compound; space group; system; functional; remark; result; experiment
cubic BAs(110) on a cubic MgAl2O4(110) substrate; -; -; r2SCAN+rVV10 with HSE06 band edges; -; "ΔE_v (film relative to the substrate) 4.29 eV; ΔE_c (film relative to the substrate) -1.23 eV"; -
orthorhombic NiSi(111) grown on tetragonal Bi2O2Se(101); -; -; r2SCAN+rVV10; -; "shortest nearest-neighbour distance across the interface 1.95 Å; dipole potential step across the interface 1.07 eV"; -
cubic RuSi(100) contacted by orthorhombic AuSn4(010); -; -; r2SCAN+rVV10 with HSE06 band edges; this method failed a lab check: a barrier's change between two metals on one substrate; "n-type barrier height 0.417 eV; p-type barrier height 0.279 eV"; -
CoPd on amorphous HfO2; -; -; r2SCAN with HSE06 band edges; "a learned potential made the glass; doubtful"; p-type barrier height 3.19 eV; -
hexagonal VB2(10-11) grown on hexagonal Si3N4(10-10); -; -; r2SCAN+rVV10; this method failed a lab check: work of separation; work of separation (WoS) 2.96 J/m2; -
orthorhombic RuSb2(010) on a cubic SrF2(110) substrate; -; -; r2SCAN+rVV10 with HSE06 band edges; -; "ΔE_v (film relative to the substrate) 4.22 eV; ΔE_c (film relative to the substrate) -4.33 eV"; -
cubic KNiF3(100) on a cubic InP(100) substrate; -; -; r2SCAN+rVV10 with HSE06 band edges; -; "ΔE_v (film relative to the substrate) -2.00 eV; ΔE_c (film relative to the substrate) 2.87 eV"; -
Al on Cd2SeTe(001); -; -; r²SCAN; -; energy per unit interface area 0.670 J/m2; -
hexagonal Nb3Te4(10-10) grown on fcc Cu(100); -; -; r2SCAN+rVV10; -; "work of separation (WoS) 1.61 J/m2; shortest nearest-neighbour distance across the interface 2.60 Å; contact potential difference (CPD) -1.02 eV"; -
HfSe3/PtS2 heterobilayer; -; -; r2SCAN+rVV10; -; "binding energy per unit area 16.1 meV/Å^2; d_int 3.42 Å; interlayer dipole step -0.135 eV"; -
ScAlCO; R-3m; -; r²SCAN; -; calculated VBM–CBM gap 0.62 eV; -
tetragonal Ga2AsP(100) [zincblende (110)] on a hexagonal AlN(11-20) substrate; -; -; r2SCAN+rVV10 with HSE06 band edges; -; "ΔE_v (film relative to the substrate) 2.53 eV; ΔE_c (film relative to the substrate) -1.36 eV"; -
tetragonal Cu2ZnGeS4(001) grown on monoclinic Zn3Mo2O9(001); -; -; r2SCAN+rVV10; -; "work of separation (WoS) 0.489 J/m2; shortest nearest-neighbour distance across the interface 2.07 Å; dipole potential step across the interface 0.737 eV"; -
P-3m1 CaMg2N2(0001) on F-43m AgI(111)B; -; -; r2SCAN+rVV10; -; "work of separation (WoS) 0.533 J/m2; shortest nearest-neighbour distance across the interface 2.11 Å; dipole potential step across the interface -1.46 eV"; -
L12 AlZr3; -; -; r²SCAN; -; atomic volume 21.0 Å3/atom; volume = 21.18 Å³/atom (diffraction)
Nb5Te4; I4/m; -; r²SCAN; -; net magnetization 0.00 μ_B/atom; -
orthorhombic K2SO4(010) on a cuprite Cu2O(110) substrate; -; -; r2SCAN+rVV10 with HSE06 band edges; -; "ΔE_v (film relative to the substrate) -3.50 eV; ΔE_c (film relative to the substrate) 2.13 eV"; -
rhombohedral Ga2O3(0001) grown on cubic SnTe(111); -; -; r2SCAN+rVV10; -; "work of separation (WoS) 0.562 J/m2; shortest nearest-neighbour distance across the interface 2.30 Å; dipole potential step across the interface -0.130 eV"; -
SiC(100) [F-43m] grown on cubic Ca3SnO(100); -; -; r2SCAN+rVV10; -; "work of separation (WoS) 2.47 J/m2; shortest nearest-neighbour distance across the interface 1.60 Å; dipole potential step across the interface 3.43 eV"; -
Nb2O7Sr2; Fd-3m, no. 227; -; r²SCAN; -; net magnetization 0.00 μ_B/atom; -
monoclinic NbO4Y; -; -; an optimally tuned hybrid with spin-orbit coupling; -; calculated VBM–CBM gap 5.83 eV; optical gap = 4.3 eV (luminescence excitation spectrum)
LiNi4Zn8; I4/mmm, no. 139; partner: Mg(0001), face: (1 1 0); r2SCAN+rVV10; -; "work of adhesion to Mg(0001) (r2SCAN+rVV10) 2.26 J/m2; wetting ratio W_ad/2γ with Mg(0001) (r²SCAN+rVV10) 1.595"; -
HfSb; P213; -; r²SCAN; -; enthalpy of formation -0.61 eV per atom; -
P4/nmm PrOBr(001) on F-43m GaAs(110), fit 2; -; -; r2SCAN+rVV10; -; "work of separation (WoS) 0.171 J/m2; shortest nearest-neighbour distance across the interface 3.49 Å; dipole potential step across the interface -0.0528 eV"; -
face-centered cubic Rh(111) grown on Cu3Au-type HfIr3(111); -; -; r2SCAN+rVV10; -; "work of separation (WoS) 5.63 J/m2; shortest nearest-neighbour distance across the interface 2.65 Å; contact potential difference (CPD) 0.209 eV"; -
high-temperature BaGeO3(001) grown on hexagonal MoTe2(0001); -; -; r2SCAN+rVV10; -; "work of separation (WoS) 0.311 J/m2; shortest nearest-neighbour distance across the interface 3.13 Å; dipole potential step across the interface -0.408 eV"; -
cubic La2Hf2O7(110) grown on double perovskite Ca3WO6(010); -; -; r2SCAN+rVV10; -; "work of separation (WoS) 1.04 J/m2; shortest nearest-neighbour distance across the interface 2.01 Å; dipole potential step across the interface -0.305 eV"; -
trigonal Si3N4(10-10) contacted by hexagonal Mg(0001); -; -; r2SCAN+rVV10 with HSE06 band edges; this method failed a lab check: a barrier's change between two metals on one substrate; "n-type barrier height 3.83 eV; p-type barrier height 2.31 eV"; -
cubic NiAl(110) grown on hexagonal V2AlC(0001); -; -; r2SCAN+rVV10; -; "work of separation (WoS) 4.49 J/m2; shortest nearest-neighbour distance across the interface 2.45 Å; contact potential difference (CPD) 0.0268 eV"; -
cubic CdTe(110) on a tetragonal CdSiAs2(110) substrate; -; -; r2SCAN+rVV10 with HSE06 band edges; -; "ΔE_v (film relative to the substrate) -0.195 eV; ΔE_c (film relative to the substrate) -0.357 eV"; -
tetragonal LaOF(001) on a chalcopyrite-type CuPN2(101) substrate; -; -; r2SCAN+rVV10 with HSE06 band edges; -; "ΔE_v (film relative to the substrate) -0.434 eV; ΔE_c (film relative to the substrate) 2.67 eV"; -
SiO2/Al3Nb interface; -; -; r2SCAN with HSE06 band edges; "a learned potential made the glass; doubtful"; p-type barrier height 5.37 eV; -